We ran HSE06@PBE on tin tungsten oxide (SnWO5) (I4mm, No. 107) and found that its calculated smallest direct gap is 4.253 eV.

We ran DFT (r2SCAN) on the Zr-V compound ZrV (Cmmm, No. 65) (remark: doubtful) and found that its bulk modulus is 93 GPa.

When cuprite red copper oxide ((111) plane strained biaxially by -1.2%) is calculated with SevenNet-0+D3(BJ) (machine-learned potential), the volume is 12.7 Å³/atom. When unstrained Cu2O (Pn-3m) is measured, the volume is 12.97 Å³/atom (diffraction).

When farringtonite Mg3P2O8 (P21/c, No. 14) ([100]–[010] shear strain: +4.5%) is calculated with HSE06@PBE, the calculated smallest direct gap is 6.925 eV.

We ran DFT (PBE) on molybdenum cobalt boride (MoCoB) (Pnma, No. 62) and found that its net magnetic moment is 0.00 μB/atom.

When rutile-type zirconium(IV) oxide is calculated with DFT (PBEsol), the hole mass (harmonic mean over directions) is 1.943 m_e.

When Ti3Ni2Al4 (C222) is calculated with EAM (force field) (remark: doubtful: it relaxed to a cell whose proportions differ from the given one's by over 8%), the lowest optical phonon at the zone centre (negative if imaginary) is -59.75 cm⁻¹.

When the Ag-Cu-Sn compound Ag5CuSn2 (Pmm2, No. 25) ((001) plane strained biaxially by +3%, remaining dimensions unchanged) is calculated with DFT (PBEsol), the mean distance to the nearest neighbour is 2.901 Å, the shortest distance from Ag to its first shell of neighbours is 2.885 Å and the longest distance from Ag to its first shell of neighbours is 3.097 Å.

We ran DFT (r2SCAN) on rock-salt hafnium(III) nitride and found that its volume is 11.5 Å³/atom. Experimentally, HfN (Fm-3m) has a volume of 11.53 Å³/atom (diffraction).

We ran DFT (PBEsol) on a sheet of Ge2PBr and found that its electron affinity is 4.42 eV.

We ran DFT (PBE) on rutile tin(IV) oxide ((001) plane strained biaxially by +3%) and found that its energy relative to the unstrained cell is 16.42 meV/atom and its mean in-plane stress, positive in tension is 6.773 GPa.

When BiSb3Se4Te2 (Pm) (+3% biaxial strain in the (001) plane, other dimensions held) is calculated with TPSS (remark: doubtful), the hole mass (harmonic mean over directions) is 0.208 m_e.

When rock-salt SnSb (Fm-3m) (+1% uniaxial strain along [001]) is calculated with DFT (PBEsol), the lowest optical phonon at the zone centre (negative if imaginary) is 67.39 cm⁻¹.

When HfMoN2 (Imm2) is calculated with DFT (PBEsol) (remark: doubtful: it includes the strain energy of another functional's geometry), the formation energy is -1.12 eV/atom.

When Sb2SSeTe (R3m) is calculated with PBE+D3 (remark: doubtful), the hole mass (harmonic mean over directions) is 0.220 m_e.

When the Ni-Au-Sn-Bi compound NiAuSn6Bi2 (C2, No. 5) ((010) plane strained biaxially by -2.25%) is calculated with DFT (PBEsol), the longest distance from Ni to its first shell of neighbours is 2.762 Å and the strain normal to the (010) plane is 2.251 %.

When zirconium niobium nitride (ZrNb2N3) (P-62m, No. 189) (keeping the TaNb2N3 lattice) is calculated with optB88-vdW, the density of states within about 0.4 eV of the Fermi level is 0.323 states/eV per atom.

We ran DFT (PBEsol) on ordered In0.75Al0.25Sb0.5As0.5 (C2, No. 5) ((100) plane strained biaxially by +0.8%) and found that its energy relative to the unstrained cell is 0.657 meV/atom and its mean in-plane stress, positive in tension is 0.556 GPa.

When yttrium scandium antimonide (YScSb4) (Amm2, No. 38) (at 0.5 GPa) is calculated with PET-OMat-S (machine-learned potential), the volume is 25.8 Å³/atom.

We ran DFT (r2SCAN) on Na2AgSbBr6 (Fm-3m, No. 225) and found that its density is 3.682 g/cm³, its mean distance to the nearest neighbour is 2.997 Å, its lattice constant a is 11.09 Å and its mean distance from the Na site to its 12 nearest neighbours is 3.919 Å.

We ran DFT (PBE) on Sn3SSe5 (P3m1, No. 156) (remark: doubtful: it includes the strain energy of another functional's geometry) and found that its formation energy is -0.31 eV/atom.

When Zr3Si5C8 (P3m1, No. 156) (+2% strain along [0001], no Poisson relaxation) is calculated with DFT-LDA, the mean electron effective mass is 0.82 m_e.

When the Fe-Co-Pd compound FeCoPd (I4mm, No. 107) is calculated with DFT (PBE), the net magnetic moment is 1.65 μB/atom.

We ran DFT (r2SCAN) on the Ga-Pb compound GaPb (P63/mmc, No. 194) and found that its density of states within about 0.2 eV of the Fermi level is 0.422 states/eV per atom and its mean Fermi velocity is 10.47 10⁵ m/s.

When ordered Ba0.5Sr0.5ZrO3 (R3m, No. 160) is calculated with hybrid DFT (HSE06), the calculated band gap is 4.89 eV.

We ran DFT (PBEsol) on ordered Ta1.5Nb0.5O5 (Cm, No. 8) ((100) plane strained biaxially by +0.75%) and found that its energy relative to the unstrained cell is 1.877 meV/atom and its mean in-plane stress, positive in tension is 3.154 GPa.

When In4Ga3BN8 (Pm, No. 6) is calculated with PET-OMat-S (machine-learned potential) (remark: without LO-TO splitting), the highest zone-center phonon frequency is 944 cm-1.

We ran DFT (PBE) on tantalum zirconium carbide (TaZrC2) (P4/mmm, No. 123) and found that its density is 10.22 g/cm³, its mean distance to the nearest neighbour is 2.283 Å, its lattice constant a is 3.247 Å, its lattice constant c is 4.566 Å and its mean distance from the Ta site to its 6 nearest neighbours is 2.292 Å.

When zinc-blende CdTe (F-43m) (on the lattice of HgTe) is calculated with PET-OMat-S (machine-learned potential), the shear modulus (Hill average) is 12.79 GPa, the Young's modulus (Hill average) is 33.73 GPa, the elastic constant C11 is 41.31 GPa, the elastic constant C12 is 25.97 GPa, the elastic constant C44 is 18.01 GPa and the Poisson's ratio (Hill average) is 0.319. Experiment gives unstrained CdTe (F-43m) a shear modulus of 14 GPa (polycrystal, 298 K). Experiment gives unstrained CdTe (zinc blende, F-43m) a C11 of 53.3 GPa. Experiment gives unstrained CdTe (zincblende, F-43m) a Young's modulus of 37 GPa, a C12 of 37 GPa, a C44 of 19.94 GPa (298 K) and a Poisson's ratio of 0.41.

When In2B2SbP3 (Fmm2) is calculated with DFT (r2SCAN) (remark: doubtful: it includes the strain energy of another functional's geometry), the formation energy is 0.11 eV/atom.

We ran MACE-MPA-0 (machine-learned potential) on orthorhombic tridymite (silicon(IV) oxide) (C2221, No. 20) (uniaxial strain ∥ [001]: +1%) and found that its energy relative to the unstrained cell is 0.359 meV/atom and its uniaxial stress, positive in tension is 0.688 GPa.

When the Fe-Co-Pd compound FeCo2Pd (P4mm, No. 99) is calculated with DFT (PBEsol), the density of states within about 0.2 eV of the Fermi level is 0.874 states/eV per atom, the mean Fermi velocity is 3.269 10⁵ m/s, the spin polarisation near the Fermi level is -63.53 % and the largest spin moment on one atom is 2.819 μB.